DFT results

Hf$_{6}$N$_{2}$O (#162) / r2SCAN+rVV10 / theoretical band-gap energy 0.00 eV
AuCMnSc$_{2}$ (#123) / DFT (r2SCAN) (remark: not the ground state) / theoretical band-gap energy 0.00 eV
AgAl (#59) / r2SCAN+SOC / theoretical band-gap energy 0.00 eV
tetragonal LiYO2 (I41/amd) / DFT (r2SCAN) / theoretical band-gap energy 4.99 eV
epsilon-iron monosilicide (#198), +1% isotropic strain within the (001) plane / HSE12 (remark: doubtful: the k-points may have missed a band edge, or a crossing of bands) / theoretical band-gap energy 1.97 eV; vs observed: unstrained FeSi (cubic B20, P213): band gap 0.07 eV (single crystal, 10 K, infrared reflectivity with Kramers-Kronig analysis)
Cl$_{3}$K$_{2}$Tl (#71), +1% isotropic strain within the (100) plane / DSH / theoretical band-gap energy 6.58 eV
W3Si4 (I4/mmm) / hybrid DFT (HSE06) / theoretical band-gap energy 0.00 eV
NiPdSi$_{2}$ (#25) / DFT (r2SCAN) / theoretical band-gap energy 0.00 eV
CdMgTe$_{4}$Zn$_{2}$ (#111) / GW (G0W0 from r2SCAN) / theoretical band-gap energy 2.45 eV
HfSnO4 (I-4m2) / DFT (LDA) / theoretical band-gap energy 3.10 eV
ZnSnP2 (P-4m2), +2% biaxial strain in the (001) plane, other dimensions held / HSEsol / theoretical band-gap energy 1.11 eV; vs observed: unstrained ZnSnP2 (I-42d): band gap 1.66 eV (298 K, direct)
BeZn3Se4 (P-43m) / DFT (r2SCAN) / theoretical band-gap energy 2.48 eV
BaCaGe$_{2}$Zn$_{2}$ (#44) / DFT (LDA) / theoretical band-gap energy 0.00 eV
Cd$_{3}$SnTe$_{4}$ (#121) / hybrid DFT (HSE06) / theoretical band-gap energy 1.23 eV
Ba$_{2}$SiZn$_{3}$ (#187) / hybrid DFT (HSE06) / theoretical band-gap energy 0.00 eV
zirconium tetrafluoride (#43) / rSCAN / theoretical band-gap energy 6.82 eV
PdCu4Sb (F-43m) / r2SCAN+rVV10 / theoretical band-gap energy 0.00 eV
Cu$_{2}$Ga$_{2}$ScY (#164), P = 3 GPa / DFT (LDA) / theoretical band-gap energy 0.00 eV
BaCu$_{2}$In (#166), in the BaPt$_{2}$In lattice / HSEsol+SOC / theoretical band-gap energy 0.00 eV
GeBiTe3 (R-3) / HSE06+D3(BJ) / theoretical band-gap energy 0.63 eV
HfSe (#109) / hybrid DFT (HSE06) / theoretical band-gap energy 0.16 eV
NbSi$_{6}$W$_{2}$ (#21) / HSE12s / theoretical band-gap energy 0.00 eV
MgPb$_{4}$SSe$_{4}$ (#160) / vdW-DF2 / theoretical band-gap energy 0.83 eV
cadmium germanium phosphide (#115), in the ZnGeP$_{2}$ lattice / hybrid DFT (HSE06) / theoretical band-gap energy 0.68 eV; vs observed: unstrained CdGeP2 (I-42d): band gap 1.72 eV